Simulation summary

| compound | space group | system | functional | remark | result | experimental value |
|---|---|---|---|---|---|---|
| K4TlI5 | I4/m | - | HSE06 | - | calculated band gap Eg 4.08 eV | - |
| LiInSn2 | P2_12_12_1 | - | HSE06 | - | calculated band gap Eg 0.65 eV | - |
| Na3AgCdOF4 | P4mm | - | r2SCAN | - | ΔEf -2.23 eV per atom | - |
| tetragonal TlS | I4/mcm | - | HSEsol | - | calculated band gap Eg 1.16 eV | band gap 0.9 eV |
| Li3Ga(BO3)2 | P-1 | - | r2SCAN | - | volume 9.7 Å³/atom | volume 9.46 Å³/atom (diffraction) |
| magnesium dihydroxide (Mg(OH)2) | Pna2_1 | - | r²SCAN+rVV10 | - | magnetic moment 0.00 μB/atom | - |
| Cs2AgNiF6 | Pmma | - | r²SCAN+U | - | magnetic moment 0.00 μB/atom | - |
| CaHf3S6F2 | R-3m | - | r²SCAN+rVV10 | - | magnetic moment 0.00 μB/atom | - |
| Ba2Cr3CoAs4 | C2/m | - | r2SCAN | - | highest magnetic moment on any atom 3.30 μ_B; saturation magnetisation μ_0M_s 0.46 T; Fermi-level spin polarization magnitude 100 % | - |
| TlBa2O3Br | P-6m2 | - | r2SCAN | - | mass per unit volume 6.04 g/cm³; formation energy ΔEcp relative to the most competing phases -23 meV atom⁻¹; E_coh per atom 4.42 eV per atom | - |
| LiCaAgC4 | P1 | - | HSE06 with spin-orbit coupling | - | difference between the direct and fundamental band gaps (HSE06+SOC) 0.18 eV; decrease in the HSE06 bandgap on including SOC 0.06 eV | - |
| Bi2GeO5 | Cmc2_1 | - | r2SCAN | - | mass per unit volume 8.09 g/cm³; formation energy ΔEcp relative to the most competing phases 8 meV atom⁻¹; E_coh per atom 4.36 eV per atom | - |
| Rb2CoMnS4 | C2 | - | r2SCAN | - | calculated band gap Eg 0.25 eV | - |
| MnZn3 | P6_3/mmc | - | r2SCAN | - | volume 13.9 Å³/atom | MnZn3 (Pm-3m): volume 14.38 Å³/atom (diffraction) |
| defect chalcopyrite cadmium thiogallate | - | - | r²SCANh | - | calculated band gap Eg 3.36 eV | band gap 3.44 eV (defect chalcopyrite, 298 K) |
| TlY2Cl7 | R3 | - | HSE06 | - | calculated direct gap Eg^dir 5.63 eV; mass per unit volume 3.44 g/cm³; formation energy ΔEcp relative to the most competing phases 12 meV atom⁻¹ | TlY2Cl7 (phase not stated): density 3.77 g/cm³ (single crystal, 5% Ce-doped) |
| Rb2MnF5 | P4/mmm | - | r²SCAN+rVV10 | - | rigidity modulus 15 GPa; Young's modulus E 37 GPa | - |
| orthorhombic La2CoO4 | - | - | r²SCAN+U | - | degree of spin polarisation of a current flowing in the best direction 0.0 %; max. AM spin splitting 0.00 eV; average AM spin splitting 0.000 eV; energy of the lowest non-altermagnetic order relative to the lowest altermagnetic order -0.3 meV per magnetic atom | - |
| Rb6V11O28 | P1 | - | r²SCAN+U | the magnetic order is undecided | magnetic moment 0.11 μB/atom | - |
| HfOsSi | Ama2 | - | r2SCAN | - | mass per unit volume 14.10 g/cm³; formation energy ΔEcp relative to the most competing phases 13 meV atom⁻¹; E_coh per atom 7.28 eV per atom; DOS at EF 0.34 per eV per atom | - |
| CoVO4 | Cmcm | - | r²SCAN+U | - | volume 10.6 Å³/atom | - |
| ZrCo3B2 | P6/mmm | spin polarisation off | r2SCAN | - | mass per unit volume 7.90 g/cm³; E_coh per atom 5.85 eV per atom; DOS at EF 0.45 per eV per atom | - |
| Ag3Fe2O5 | P-1 | - | r²SCAN+U | - | highest magnetic moment on any atom 3.99 μ_B; saturation magnetisation μ_0M_s 0.00 T; energy gain of the FM state over the most stable alternative spin configuration -18 meV per magnetic atom | - |
| Bi2OS2 | P4/nmm | - | r2SCAN | - | electronic part of the relative permittivity at the r²SCAN level 13.52 | - |